DFT results

Compound & Space group & Case & Method & Remark & Result & lab value \\
\hline
Ti6Mo7 & R-3m & on the lattice of Ti6Cr7 & PBEsol & - & avg. NN distance rNN 2.456 Å; mean first-shell distance at the Mo site 2.627 Å & - \\
K2NiF4-type Ca₂O₄Si & - & at 8 GPa & rMS-RPBEl & - & mean atomic volume 10.5 A^3/atom & Ca2O4Si (P21/c) at ambient pressure: volume = 12.38 Å³/atom (diffraction) \\
Nb2PbC & P63/mmc & - & PET-OMAD-S (machine-learned potential) & - & formation energy per atom -0.37 eV atom⁻¹ & - \\
Al₄Mn₃ & Immm, #71 & - & PBEsol & - & magnetic moment per atom 0.94 μ_B/atom & - \\
Ge₂HgSe₄Sn & Cmmm, #65 & - & PET-OMat-S (machine-learned potential) & - & bulk modulus B 53 GPa & - \\
Ta2Mo3 & C2/m & - & r2SCAN & - & mean atomic volume 16.5 A^3/atom & - \\
CuF₂ & Pa3̄, #205 & - & HSE06 & - & theoretical energy band gap 0.00 eV & - \\
FeMnPtTi & F4̄3m, #216 & +2.25% biaxial strain in (001), no Poisson relaxation & PBEsol & - & orbital contribution to the magnetic moment of the most magnetic element 0.026 Bohr magnetons; strain energy Es 16.00 meV/atom; average of the two in-plane principal stresses (tension taken as positive) 8.318 GPa & - \\
K₂O₇PbSi₂Sr & P3, #143 & - & WC & - & mh* (harmonic average over directions) 6.914 m0 & - \\
AuGaTe₂ & I4̄2d, #122 & - & HSE06 & - & theoretical minimum direct band gap 0.216 eV & - \\
C₅H₈S₃ & C2/c, #15 & - & rVV10 & without LO-TO splitting & highest phonon wavenumber at q = 0 (without LO–TO splitting) 3033 1/cm & - \\
MgO₃Si & Pbca, #61 & [010], [001] shear strain component = +1.5% & DSH & - & theoretical minimum direct band gap 8.795 eV & unstrained MgO3Si (enstatite, Pbca): band gap = 8.8 eV (300 K, normal-incidence specular reflectance) \\
CdKO₂Rb & I4mm, #107 & +3% (001) biaxial strain & r2SCAN & - & CBM effective mass 0.69 m0 & - \\
Nb3Ni2 & P63/mmc & - & r²SCAN+rVV10 & - & mean density of states in a window of roughly ±0.2 eV centred on EF 1.096 states/eV per atom & - \\
CrNi₃V₄ & P4/mmm, #123 & - & r2SCAN & - & mean density of states in a window of roughly ±0.2 eV centred on EF 1.363 states/eV per atom & - \\
GeNi₆Ti & P4/mmm, #123 & - & WC & - & theoretical energy band gap 0.00 eV & - \\
Li₆W & Fm3̄m, #225 & - & PET-OMAD-S (machine-learned potential) & - & shear modulus (VRH average) 13.11 GPa; aggregate Young's modulus Y (VRH) 33.51 GPa; stiffness matrix element C11 35.70 GPa; stiffness matrix element C12 19.85 GPa; stiffness matrix element C44 18.38 GPa; Poisson's ratio (Hill) 0.278 & - \\
Al₃As₂CuS₂ & P4̄m2, #115 & - & r2SCAN & - & mh* (harmonic average over directions) 0.587 m0; shear modulus (VRH average) 39.92 GPa; aggregate Young's modulus Y (VRH) 103.0 GPa; stiffness matrix element C11 151.3 GPa; stiffness matrix element C12 35.08 GPa & - \\
BiOSbZn & P4/nmm, #129 & - & PBEsol & - & mean atomic volume 20.0 A^3/atom & - \\
DyPdCu3Au & R3m & - & GAM & - & magnetic moment per atom 0.76 μ_B/atom & - \\
Au₄Mg₃Mn & I4/mmm, #139 & - & r2SCAN & - & mean density of states in a window of roughly ±0.2 eV centred on EF 0.289 states/eV per atom; degree of spin polarisation around EF -3.04 %; highest spin moment of any atom 4.195 Bohr magnetons & - \\
F₆Mn₂Pb & P3̄1m, #162 & ferromagnetic (112̄0) sheets with alternating magnetization & HSE06 & doubtful: it includes the strain energy of another functional's geometry & ΔE vs. FM start -0.16 meV per Mn atom & - \\
CuPPt₅ & P4/mmm, #123 & - & MS1 & - & mean atomic volume 14.4 A^3/atom & - \\
Li₃NbS₃Se & R3m, #160 & - & LDA & - & CBM effective mass 1.56 m0 & - \\